Calculated properties

## CaNi2GaSi in I4mm
PET-OMat-S (machine-learned potential) results
volume per atom: 16.2 A^3/atom

## hexagonal lanthanum oxysulphide
SevenNet-0 (machine-learned potential) results
volume per atom: 19.9 A^3/atom
measured: volume = 19.70 Å³/atom (diffraction)

## Mn2IrCoGe2 in P-6m2, no. 187, (0001) biaxial strain, ε = +1%
PBEsol results
volume per atom: 13.0 A^3/atom

## ReSSe in P-1, +2% biaxial strain in the (001) plane
PBE+D3(BJ) results
volume per atom: 19.3 A^3/atom

## trilithium bismuthide (Li3Bi) in P6_3/mmc, no. 194
MS2 results
volume per atom: 20.7 A^3/atom

## lithium indium ditelluride (LiInTe2) in R-3m, no. 166
r2SCAN+SOC results
volume per atom: 27.5 A^3/atom

## quartz (silicon(IV) oxide) in P3_221, no. 154
PBEsol results
volume per atom: 12.8 A^3/atom
measured: volume = 12.56 Å³/atom (diffraction)

## Cd4SnSiO8 in C2/m, no. 12
PBEsol results
volume per atom: 13.0 A^3/atom

## Ruddlesden-Popper Sr3Fe2O6 in I4/mmm, -2.4% biaxial strain in the (110) plane
PET-OMat-S (machine-learned potential) results
volume per atom: 13.8 A^3/atom

## cupric sulfide (CuS) in P4_2/mmc, no. 131, (001) biaxial strain, ε = +3%
revPBE results
volume per atom: 19.9 A^3/atom
measured: unstrained CuS (P63/mmc): volume = 16.96 Å³/atom (295 K, diffraction)

## ReSTe in R3m, at 2 GPa
LDA results
volume per atom: 19.1 A^3/atom
measured: ReSTe (F-43m) at ambient pressure: volume = 21.11 Å³/atom (296 K, diffraction)

## lithium tetrathiophosphate (Li3PS4) in I-42m, no. 121, (110) biaxial strain, ε = +1.5%
PBE results
volume per atom: 20.2 A^3/atom

## L11 PtPd in R-3m
PBE results
volume per atom: 15.4 A^3/atom

## NaLiTe2 in P6_3/mmc, no. 194, (0001) biaxial strain, ε = -0.75%
MACE-MPA-0 (machine-learned potential) results
volume per atom: 28.2 A^3/atom

## wurtzite indium monoantimonide, wurtzite input cell
r2SCAN results
volume per atom: 35.3 A^3/atom
measured: InSb (F-43m): volume = 33.98 Å³/atom (diffraction)

## HfSSe in P3m1, P3m1 order with 50% unlike pairs
r2SCAN+D3(BJ) results
volume per atom: 23.6 A^3/atom